Computed values

[PBEsol] Ge3Si (No. 156), Li_i[0], supercell of 36 atoms, under germanium-rich conditions: defect formation energy = -0.01 eV
[PBE] NiSi2 (No. 140), Ni_Si[0], 24-atom supercell at +0.8% equibiaxial strain parallel to (001), Si-rich growth conditions (remark: doubtful: it includes the strain energy of another functional's geometry): defect formation energy = 0.05 eV
[PBE] PtS2 (No. 164), sheet, layer number N = 1: ionisation energy = 6.35 eV
[PBE+D3(BJ)] WHf2MoS5Se3 (Pm): E_form = -0.99 eV atom⁻¹
[optB88-vdW] Cu, (0001) film, roughly 14 Å in thickness, outermost Cu sites occupied by Ag: density of states N(E) averaged over approximately EF ± 0.2 eV = 0.283 states/eV per atom
[MACE-MPA-0 (machine-learned potential)] Pb3SnTe3S (No. 123): VRH shear modulus G = 20.41 GPa, VRH-averaged elastic modulus E = 52.18 GPa, C11 = 64.77 GPa, C12 = 38.36 GPa, C13 = 12.21 GPa, C33 = 97.72 GPa
[LDA] (111)-oriented Cu3Au-type TiZn3 surface, 11.1 Å thick layer (remark: doubtful: it includes the strain energy of another functional's geometry): surface energy per unit area = 1.77 J/m^2
[HSE06@PBE] GaAl2PAs2 (P3m1), (11-20) surface, 5.9 Å film: ionisation energy = 5.76 eV
[LDA] (110)-oriented rock-salt SrSe surface (No. 225), 6.6 Å thick layer (remark: doubtful: it includes the strain energy of another functional's geometry): surface energy per unit area = 0.93 J/m^2
[PBEsol] Co3NiSi4 (No. 146), Pt_Ni, on 1 of 4 sublattice sites: density of states N(E) averaged over approximately EF ± 0.4 eV = 0.344 states/eV per atom
[PBEsol] Si3H, V_Si[0] (site 2 of 3) in a sheet, supercell of 32 atoms: work function = 4.69 eV
[PBE+D3(BJ)] Zn2SiGeN4 (P21) (remark: doubtful: it includes the strain energy of another functional's geometry): ZnGeN2–ZnSiN2 mixing energy (P21/c endmembers as reference) = 3.080 meV per atom
[PBE] (11-20)-oriented In2CO surface (No. 160), 3.7 Å thick layer: surface energy per unit area = 0.74 J/m^2
[PBE+D3(BJ)] 2H-GaS, sheet, layer number N = 1: electron affinity χ = 3.77 eV
[PBE] (110)-oriented anatase TiO2 surface, 6.7 Å thick layer: electron affinity χ = 4.25 eV; vs lab value: TiO2 (anatase, I41/amd): electron affinity = 3.9 eV
[PBEsol] PbCl2 (No. 225): volume per atom = 27.5 A^3/atom; vs lab value: PbCl2 (Pnma): volume = 25.91 Å³/atom (diffraction)
[LDA] InGa2Al3As6 (No. 6), V_As[0] (site 3 of 6), supercell of 24 atoms: calculated energy of the lowest unoccupied state relative to the highest occupied state = 0.000 eV
[PBE] V3Mn (Cmmm), (010) surface, 4.2 Å film (remark: doubtful): avg. NN distance rNN = 2.389 angstrom, film thickness (nucleus to nucleus) = 2.077 angstrom, separation of the closest pair of atoms = 2.323 angstrom
[r2SCAN+SOC] Hf2Zr3N5 (C2/m), (100) surface, 13.9 Å film: work function = 3.94 eV
[AM05] NbMo2 (No. 164): E_form = 0.32 eV atom⁻¹
[PBEsol] TaSi3C4 (No. 156), In_Si (site 2 of 3), on 1 of 12 sublattice sites (remark: doubtful): density of states N(E) averaged over approximately EF ± 0.4 eV = 0.247 states/eV per atom
[PBE+D3(BJ)] (0001)-oriented β-Si3N4 surface (No. 176), 7.3 Å thick layer: calculated minimum direct band gap = 1.851 eV; vs lab value: bulk Si3N4 (Fd-3m): band gap = 4.85 eV (powder, soft X-ray emission and absorption)
[PBEsol] CsO (No. 71): volume per atom = 25.4 A^3/atom; vs lab value: volume = 26.11 Å³/atom (diffraction)
[rigid-ion Morse (force field)] Sr2ZrTiO6 (No. 225): volume per atom = 13.1 A^3/atom